Calculated properties

When layered LiCoO2 (R-3m) is calculated with r2SCAN+U, the shear modulus G is 105 GPa and the Young's modulus of elasticity is 260 GPa. Experiment gives it a shear modulus of 80 GPa (pulse-echo ultrasound) and a Young's modulus of 198 GPa (pulse-echo ultrasound).

When Mn4H7 (P21/m) is calculated with r2SCAN+rVV10, the shear modulus G is 44 GPa and the Young's modulus of elasticity is 110 GPa.

We ran r²SCAN on Hf3ZrBN3 (Pm-3m) and found that its shear modulus G is 175 GPa and its Young's modulus of elasticity is 425 GPa.

When the gallium aluminum phosphide GaAlP2 (P-4m2) is calculated with r²SCAN, the shear modulus G is 54 GPa and the Young's modulus of elasticity is 136 GPa.

We ran r²SCAN on the iron boride Fe3B4 (Immm) and found that its shear modulus G is 163 GPa and its Young's modulus of elasticity is 405 GPa.

We ran r2SCAN+rVV10 on RbTlSiS3 (C2/m) and found that its shear modulus G is 8 GPa and its Young's modulus of elasticity is 22 GPa.

We ran r²SCAN on Sc4GeS3 (I4/mmm) and found that its shear modulus G is 66 GPa and its Young's modulus of elasticity is 163 GPa.

When LuSnSbO6 (P312) is calculated with r²SCAN, the shear modulus G is 83 GPa and the Young's modulus of elasticity is 214 GPa.

We ran r2SCAN+U on the sodium cobalt fluoride Na5Co3F12 (P-62m) and found that its shear modulus G is 31 GPa and its Young's modulus of elasticity is 79 GPa.

When Mn13Fe2 (P-1) is calculated with r²SCAN, the shear modulus G is 60 GPa and the Young's modulus of elasticity is 146 GPa.

We ran r²SCAN on zabuyelite (Li2CO3) and found that its shear modulus G is 27 GPa and its Young's modulus of elasticity is 71 GPa.

We ran r²SCAN on TaRh6In5 intermetallic (Cmmm) and found that its shear modulus G is 69 GPa and its Young's modulus of elasticity is 184 GPa.

We ran r²SCAN on Zr3N (P6322) and found that its shear modulus G is 66 GPa and its Young's modulus of elasticity is 171 GPa.

We ran r²SCAN on the barium zirconium oxide BaZr2O5 (C2/m) and found that its shear modulus G is 54 GPa and its Young's modulus of elasticity is 141 GPa.

We ran r2SCAN+rVV10 on the scandium gallium oxide Sc4Ga4O11 (P1) and found that its shear modulus G is 74 GPa and its Young's modulus of elasticity is 190 GPa.

We ran r²SCAN on Sr2Au3Zn2 intermetallic (Cmcm) and found that its shear modulus G is 20 GPa and its Young's modulus of elasticity is 54 GPa.

When Sr4In3 intermetallic (C2/c) is calculated with r²SCAN, the shear modulus G is 15 GPa and the Young's modulus of elasticity is 37 GPa.

When face-centered cubic Ir is calculated with r²SCAN, the shear modulus G is 239 GPa and the Young's modulus of elasticity is 593 GPa. Experimentally, Ir (Fm-3m) has a shear modulus of 210 GPa (fcc, 298 K, annealed) and a Young's modulus of 528 GPa.

When MgB (R-3m) is calculated with r2SCAN+rVV10, the shear modulus G is 66 GPa and the Young's modulus of elasticity is 162 GPa.

We ran r²SCAN on Mg2MnGa3 (R-3m) and found that its shear modulus G is 44 GPa and its Young's modulus of elasticity is 108 GPa.

We ran r²SCAN on ZnAlAsS (Pmn21) and found that its shear modulus G is 40 GPa and its Young's modulus of elasticity is 101 GPa.

When La7Pt5 intermetallic (C2/m) is calculated with r²SCAN, the shear modulus G is 15 GPa and the Young's modulus of elasticity is 41 GPa.

We ran r²SCAN on the lithium barium yttrium telluride LiBaYTe3 (Cmcm) and found that its shear modulus G is 18 GPa and its Young's modulus of elasticity is 46 GPa.

When Ga8SiO14 (Pmc21) is calculated with r²SCAN, the shear modulus G is 51 GPa and the Young's modulus of elasticity is 130 GPa.

When Ti2Nb2C3 (R-3m) is calculated with r²SCAN, the shear modulus G is 154 GPa and the Young's modulus of elasticity is 382 GPa.

When BaNi2Cu3 (Cmcm) is calculated with r²SCAN, the shear modulus G is 35 GPa and the Young's modulus of elasticity is 92 GPa.

We ran r²SCAN on the copper cobalt indium sulfide CuCo4InS8 (F-43m) and found that its shear modulus G is 55 GPa and its Young's modulus of elasticity is 143 GPa.

We ran r²SCAN on AcCdIn intermetallic (C2/m) and found that its shear modulus G is 30 GPa and its Young's modulus of elasticity is 75 GPa.

We ran r²SCAN on the indium titanium sulfide InTi4S8 (F-43m) and found that its shear modulus G is 32 GPa and its Young's modulus of elasticity is 83 GPa.

When Rb2Zn3SiP4 (C222) is calculated with r2SCAN+rVV10, the shear modulus G is 24 GPa and the Young's modulus of elasticity is 61 GPa.

We ran r²SCAN on the calcium silicide Ca5Si3 (I4/mcm) and found that its shear modulus G is 31 GPa and its Young's modulus of elasticity is 75 GPa.

We ran r²SCAN on Zr2Ir3In2 intermetallic (R-3m) and found that its shear modulus G is 55 GPa and its Young's modulus of elasticity is 149 GPa.